First-principles data

At the SCAN level, ZrHfSi [I4/mmm] shows a density of states within about 0.2 eV of the Fermi level of 0.568 states/eV per atom. At the PBEsol+DMFT level, cubic cobalt copper phosphide CoCuP [F-43m] shows a largest lasting moment of a d shell in the paramagnet of 0.264 μB, a largest instantaneous moment of a d shell of 1.417 μB and a mass enhancement of the quasiparticles of 1.381. At the r2SCAN level, triclinic lead mercury telluride Pb<sub>3</sub>HgTe<sub>4</sub> [P-1] (P-1 order) (remark: doubtful: the gap is so narrow that the bands may be inverted) shows a hole mass (harmonic mean over directions) of 0.364 m_e. According to HSE06+D3(BJ), Bi2SSe2 [R3m] has an energy of formation of -0.4 eV/atom. According to HSE06+D3, triclinic C<sub>12</sub>H<sub>10</sub>Br<sub>2</sub>ZnN<sub>2</sub>O<sub>4</sub> [P-1] (on the lattice of C12H10Cl2ZnN2O4) has a mean distance to the nearest neighbour of 1.261 Å and a mean distance from the Br site to its 5 nearest neighbours of 2.611 Å. At the PBEsol level, Co2Pt [P-3m1] shows a volume of 12 Å³/atom. At the r2SCAN+rVV10 level, C4Cl3CoO4Sn [R3] shows an energy of formation of -0.9 eV/atom. At the BEEF-vdW level, rhombohedral MgTi<sub>3</sub>Fe<sub>8</sub> intermetallic [R3m] (remark: doubtful) shows a net moment of 1.0 μB/atom. At the PBEsol level, rhombohedral Al<sub>4</sub>InP<sub>4</sub>Sb [R3m] (+1% biaxial strain in the (0001) plane) shows an energy relative to the unstrained cell of 2.171 meV/atom and a mean in-plane stress, positive in tension of 1.511 GPa. According to rVV10, hexagonal niobium disulphide (NbS<sub>2</sub>) [P6<sub>3</sub>/mmc] (-3% uniaxial strain along [11-20]) has a density of states within about 0.4 eV of the Fermi level of 0.594 states/eV per atom, an energy relative to the unstrained cell of 8.514 meV/atom and a uniaxial stress, positive in tension of -4.845 GPa. According to MACE-MPA-0 (machine-learned potential), trigonal Ti<sub>3</sub>Ru<sub>2</sub>Cu intermetallic [P-3m1] has a shear modulus (Hill average) of 52.71 GPa, a Young's modulus (Hill average) of 144.1 GPa, an elastic constant C11 of 261.2 GPa, an elastic constant C12 of 156.4 GPa, an elastic constant C13 of 129.2 GPa and an elastic constant C33 of 275.6 GPa. At the r2SCAN level, orthorhombic manganese aluminum boride MnAlB [Cmmm] shows a density of states within about 0.2 eV of the Fermi level of 0.369 states/eV per atom. At the HSE06 level, monoclinic C<sub>4</sub>H<sub>7</sub>BrINS<sub>2</sub> [Cc] shows a volume of 17 Å³/atom. Measurements on C4H7BrINS2 (Cc) find a volume of 14.56 Å³/atom (293 K, diffraction). At the r2SCAN level, tetragonal yttrium tungsten oxide YWO<sub>4</sub> [I4<sub>1</sub>/a] (at 9 GPa) shows a lattice constant a of 5.140 Å, a lattice constant c of 10.64 Å, a density of 7.958 g/cm³, a mean distance to the nearest neighbour of 1.926 Å, a shortest distance from W to its first shell of neighbours of 1.860 Å and a longest distance from W to its first shell of neighbours of 1.860 Å. At the mTASK level, tetragonal Ce<sub>2</sub>PdIn<sub>8</sub> intermetallic [P4/mmm] shows a density of states within about 0.4 eV of the Fermi level of 0.603 states/eV per atom, a spin polarisation near the Fermi level of 38.04 % and a largest spin moment on one atom of 0.899 μB. At the HSE06 level, orthorhombic calcium orthostannate (Ca<sub>2</sub>SnO<sub>4</sub>) [Pbam] (+1.5% biaxial strain in the (001) plane) shows a volume of 13 Å³/atom. As measured, unstrained Ca2SnO4 (Pbam) has a volume of 13.02 Å³/atom (diffraction). At the GLLB-SC level, rock-salt BaO [Fm-3m] (+1.5% shear strain between [001] and [110]) (remark: doubtful) shows a mean electron mass of 0.53 m_e. Experiment gives unstrained BaO (phase not stated) an electron mass of 0.86 m_e (500 to 700 K, polaron, Hall mobility). According to rev-vdW-DF2, AlTe3 [Cmcm] has a density of states within about 0.2 eV of the Fermi level of 0.426 states/eV per atom. According to SevenNet-0 (machine-learned potential), orthorhombic barium copper oxide BaCu<sub>2</sub>O<sub>3</sub> [Cmmm] (-0.5% biaxial strain in the (001) plane) has an energy relative to the unstrained cell of 0.747 meV/atom and a mean in-plane stress, positive in tension of -1.562 GPa. According to HISS, triclinic C<sub>6</sub>H<sub>10</sub>Cl<sub>4</sub>N<sub>4</sub>Pt [P-1] (at 2 GPa) has a mean electron mass of 2.44 m_e. According to r2SCAN, orthorhombic tantalum tungsten vanadium selenide TaWV<sub>2</sub>Se<sub>8</sub> [Imm2] (no spin) has a density of states within about 0.4 eV of the Fermi level of 0.612 states/eV per atom. According to DD-RSH-CAM, C10H6N2O4 [P-1] (at 4.5 GPa) has a calculated smallest direct gap of 3.511 eV. According to PET-MAD-S 1.6 (machine-learned potential), rhombohedral cadmium mercury selenide Cd<sub>3</sub>HgSe<sub>4</sub> [R3m] has an elastic constant C44 of 12.43 GPa, a Poisson's ratio (Hill average) of 0.363, a longitudinal speed of sound in a polycrystal of 3.318 km/s, a transverse speed of sound in a polycrystal of 1.540 km/s and an elastic Debye temperature of 167.9 K. According to LDA, orthorhombic Sc<sub>4</sub>P<sub>3</sub>S [Cmmm] (+0.8% biaxial strain in the (100) plane) has a density of states within about 0.2 eV of the Fermi level of 0.214 states/eV per atom, an energy relative to the unstrained cell of 1.612 meV/atom and a mean in-plane stress, positive in tension of 1.806 GPa. At the MACE-MPA-0 (machine-learned potential) level, tetragonal NiAu<sub>2</sub> intermetallic [I4/mmm] shows a volume of 16 Å³/atom. According to v2-sregTM, Ag2Sc2Te3Se [Pc] has a hole mass (harmonic mean over directions) of 1.246 m_e. According to SOGGA, tetragonal yttrium cobalt nickel silicide Y<sub>2</sub>CoNi<sub>4</sub>Si<sub>3</sub> [P-4m2] (+2% uniaxial strain along [100], other dimensions held) has a density of states within about 0.2 eV of the Fermi level of 0.817 states/eV per atom, a spin polarisation near the Fermi level of -21.31 %, a largest spin moment on one atom of 1.560 μB, an energy relative to the unstrained cell of 3.980 meV/atom and a uniaxial stress, positive in tension of 4.613 GPa. At the LDA level, orthorhombic Mg<sub>5</sub>S<sub>3</sub>Te<sub>2</sub> [Immm] shows an energy of formation of -1.2 eV/atom. At the HSE06 level, trigonal CaSrNI [P-3m1] shows a bulk modulus of 51 GPa. At the r2SCAN level, monoclinic strontium molybdenum tungsten sulfide SrMoWS<sub>6</sub> [C2] shows a calculated band gap of 0.7 eV. At the PBEsol+DMFT level, tetragonal gadolinium cuprate (Gd<sub>2</sub>CuO<sub>4</sub>) [I4/mmm] (-2.4% uniaxial strain along [100], other dimensions held) shows a largest lasting moment of a d shell in the paramagnet of 0.213 μB, a largest instantaneous moment of a d shell of 0.787 μB and a mass enhancement of the quasiparticles of 1.910. At the PET-MAD-S 1.6 (machine-learned potential) level, tetragonal AgInGa<sub>5</sub> intermetallic [P4/mmm] shows an energy of formation of 0.1 eV/atom.